LaMg₅Sb₉Se₉S₁₁ (space group #1) / r²SCAN / volume 27.5 Å3/atom
dilithium oxide (space group #136) / r²SCAN / volume 9.3 Å3/atom [measured: Li2O (Fm-3m): volume = 8.22 Å³/atom (diffraction)]
Li₇Mn₄As₆ (space group #25) / r²SCAN / ΔEf -0.60 eV/atom
Zr₆SiB₁₁ (space group #189), spin-orbit: if heavy / r²SCAN / electrical resistivity due to phonon scattering at 300 K in the direction of highest conductivity (r²SCAN plus any spin-orbit coupling correction) 6.93 μΩ·cm / resistivity anisotropy ρ_max/ρ_min (r2SCAN, with any spin-orbit correction) 1.24 / ρph(77 K) from Ziman's formula (r2SCAN, with any SOC correction) 0.42 μΩ·cm / temperature coefficient of the phonon-limited resistivity at 300 K 0.499 % per K / electron Drude lifetime τD at T = 300 K from r2SCAN, with spin–orbit correction if any 22.1 fs / plasma frequency (r2SCAN, with any SOC correction) 5.46 eV
Ag₂MgSiTe₄ (space group #82), temperature: 600, phases: crystal / r2SCAN+rVV10 / AIMD crystal volume at 600 K 31.16 Å3/atom
HfAl₂Si (space group #139) / r²SCAN / calculated band gap 0.00 eV
BeGaBO₄ (space group #146), temperature: 300 / r²SCAN / largest eigenvalue of κ_lat (r2SCAN, phonon BTE, T = 300 K) 27.92 W/(m·K) / isotopically pure average lattice thermal conductivity at 300 K (r2SCAN, BTE) 21.79 W/(m·K) / r2SCAN BTE 4ph share of heat-carrying phonon scattering at T = 300 K 3.0 % / mean free path above which phonons carry half of the heat at 300 K (Boltzmann transport, r²SCAN) 204.8 nm / κ_lat along the a axis at 300 K from the phonon Boltzmann equation in r2SCAN 18.33 W/(m·K) / b-axis κl at T = 300 K obtained by solving the BTE with the r²SCAN functional 18.33 W/(m·K)
Zr₃Al₂ (space group #127) / a learned potential, harmonic, on a structure that the potential relaxed and DFT didn't / lowest Γ-point optical phonon frequency from a machine-learned potential (negative if imaginary) 101 cm^-1 / highest zone-centre mode wavenumber from an ML force field neglecting LO/TO splitting 396 cm^-1 / lowest vibrational wavenumber among modes that double the unit cell (machine-learned force field, negative when imaginary) -62 cm^-1 / largest imaginary phonon frequency from a machine-learning potential (given as negative, 0 if none) -62 cm^-1 / upper limit of the phonon spectrum predicted by an ML potential 396 cm^-1
Mg₄HgCd₂ZnSb₁₆ (space group #1) / HSE / calculated band gap 0.81 eV
ordered Cd₀.₇₅Zn₀.₂₅Se (space group #215) / r2SCAN's bands fitted to HSE06's (with spin-orbit coupling) / band-gap energy of the bands employed, from HSE06 with spin-orbit coupling (SOC) 1.56 eV
B2 ScIr (space group #221) / GGA-PBEsol / ΔEf -1.01 eV/atom [measured: formation enthalpy = -179.4 kJ/mol (powder, direct synthesis calorimetry)]
ZnPt2O5 (space group Pmn21), temperature: 300 / HSE / lattice part of the thermal conductivity parallel to c at 300 K (Boltzmann transport theory, HSE06 hybrid DFT) 20.76 W/(m·K)
MgCu (space group Pm-3m) / r²SCAN / calculated density 4.81 g cm⁻³ / E_compound − E_competing phases 50 meV per atom / crystal binding energy relative to isolated atoms 2.86 eV/atom / DOS at EF 0.28 per eV per atom
Cs₂Sn₅Si₃B₁₆N₁₆F₂₄ (space group #1) / HSE / magnetic moment per atom 0.00 Bohr magnetons per atom
SrCaOs₆Pt₂Sb₂₄ (space group #148) / r²SCAN / magnetic moment per atom 0.00 Bohr magnetons per atom
osmium tetraboride (space group #137) / HSE / volume 7.8 Å3/atom